{"compound": "TiAg", "space_group": "No. 129", "method": "DFT (PBEsol)", "electron-phonon resistivity at 300 K [μΩ-cm]": 15.6}
{"compound": "NiAs-type SnCu", "space_group": "P63/mmc", "system": "+1% uniaxial strain along [0001]", "method": "PW91", "electronic density of states near the Fermi level (within about 0.2 eV) [states/eV per atom]": 0.342, "average v_F [10⁵ m/s]": 11.62, "energy relative to the unstrained structure [meV per atom]": 0.648, "uniaxial tensile stress (negative in compression) [GPa]": 1.090}
{"compound": "cubic strontium fluoride", "space_group": "No. 225", "system": "-3.6% biaxial strain in the (001) plane, other dimensions held", "method": "PW91", "computed bandgap [eV]": 7.41}
{"compound": "alpha-lanthanum dicarbide", "system": "+1% biaxial strain in the (001) plane", "method": "DFT (r2SCAN)", "electronic density of states near the Fermi level (within about 0.2 eV) [states/eV per atom]": 0.320, "average v_F [10⁵ m/s]": 7.639, "direction-averaged Drude plasma frequency [eV]": 5.773, "intraband plasma frequency ω_p (E ∥ ab) [eV]": 5.261, "bare c-axis plasma frequency ω_p,c [eV]": 6.680, "directionally averaged resistivity–mean free path product [10⁻¹⁶ Ω m²]": 12.85}
{"compound": "HgZn2SSe2", "space_group": "No. 119", "method": "WC", "remark": "doubtful: it includes the strain energy of another functional's geometry", "ΔE_f [eV per atom]": -0.54}
{"compound": "zinc oxide", "system": "+1.6% biaxial strain in the (0001) plane", "method": "DFT (PBEsol)", "lattice strain Δd/d_0 of the (0001) planes [%]": -1.642}
{"compound": "MgLiBi", "space_group": "No. 216", "method": "DFT (PBEsol)", "remark": "without LO-TO splitting", "highest Γ-point phonon frequency [cm⁻¹]": 369}
{"compound": "2H-tin disulfide", "method": "PBE+D3(BJ)", "frequency of the lowest Γ-point optical mode (negative values denote imaginary frequencies) [cm⁻¹]": 202.0}
{"compound": "ordered In0.25Al0.75As", "space_group": "No. 160", "method": "DFT (PBEsol)", "computed E_g^dir [eV]": 0.918}
{"compound": "magnesium aluminate spinel", "method": "DFT (PBEsol)", "computed E_g^dir [eV]": 5.230}
{"compound": "SnMoSe4", "space_group": "No. 82", "method": "DFT (LDA)", "volume [Å^3/atom]": 28.0}
{"compound": "Cu3Al2GaO6", "space_group": "No. 12", "method": "r2SCANh", "computed bandgap [eV]": 2.86}
{"compound": "NaInSe2", "space_group": "No. 166", "system": "on the lattice of NaInS2", "method": "optB88-vdW", "m_e* [m_e]": 0.31}
{"compound": "PtS", "space_group": "P42/mmc", "system": "-1% biaxial strain in the (001) plane", "method": "AM05", "computed E_g^dir [eV]": 0.276, "experimental value": "unstrained PtS (P42/mmc): optical gap = 0.8 eV (298 K)"}
{"compound": "rock-salt SnTe", "space_group": "Fm-3m", "method": "DFT (PBEsol)", "remark": "without LO-TO splitting", "highest Γ-point phonon frequency [cm⁻¹]": 36, "experimental value": "zone-centre TO phonon = 3.2 meV (rock salt, 4 K)"}
{"compound": "C15 ZrZn2", "method": "DFT (PBEsol)", "electronic mean free path at T = 300 K [nm]": 1.776}
{"compound": "AlIrAgCu", "space_group": "No. 156", "system": "on the lattice of RuIrAgCu", "method": "DFT (PBEsol)", "basal-plane ρλ [10⁻¹⁶ Ω m²]": 9.534, "ρ × λ parallel to the c axis [10⁻¹⁶ Ω m²]": 10.09}
{"compound": "C11b TaNi2", "system": "+1% uniaxial strain along [110]", "method": "EAM (force field)", "remark": "doubtful: it relaxed to a cell whose proportions differ from the given one's by over 8%", "volume [Å^3/atom]": 12.8, "experimental value": "unstrained TaNi2 (I4/mmm): volume = 13.23 Å³/atom (diffraction)"}
{"compound": "body-centered cubic vanadium", "method": "DFT (r2SCAN)", "volume [Å^3/atom]": 13.3, "experimental value": "volume = 13.86 Å³/atom (diffraction)"}
{"compound": "VTaO4", "space_group": "No. 119", "method": "DFT (PBE)", "total magnetic moment per atom [μB per atom]": 0.32}
{"compound": "MoRuNiAl", "space_group": "No. 99", "method": "MACE-MPA-0 (machine-learned potential)", "bulk modulus B [GPa]": 194}
{"compound": "Cs2GeH6", "space_group": "No. 225", "method": "PET-MAD-S 1.6+D3(BJ) (machine-learned potential)", "C11 [GPa]": 19.84, "C12 [GPa]": 14.50, "C44 [GPa]": -0.27}
{"compound": "gold(I) sulfide", "space_group": "No. 224", "system": "at 2 GPa", "method": "DFT (r2SCAN)", "a [Å]": 5.235, "crystal density [g/cc]": 9.864, "⟨d_NN⟩ [Å]": 2.267, "shortest center-to-vertex distance in the S coordination polyhedron [Å]": 2.267, "longest S–neighbour distance in the first coordination sphere [Å]": 2.267, "relative change in volume ΔV/V_0 [%]": -2.338, "experimental value": "Au2S (Pn-3m) at ambient pressure: a = 5.021 Å (diffraction); Au2S (cubic, Pn-3m) at ambient pressure: density = 11 g/cm³ (298 K)"}
{"compound": "GaBAs2", "space_group": "No. 115", "system": "-3.6% uniaxial strain along [110]", "method": "DFT (PBEsol)", "a [Å]": 3.608, "lattice parameter c [Å]": 5.412, "crystal density [g/cc]": 5.438, "⟨d_NN⟩ [Å]": 2.199, "shortest center-to-vertex distance in the As coordination polyhedron [Å]": 2.137, "longest As–neighbour distance in the first coordination sphere [Å]": 2.384}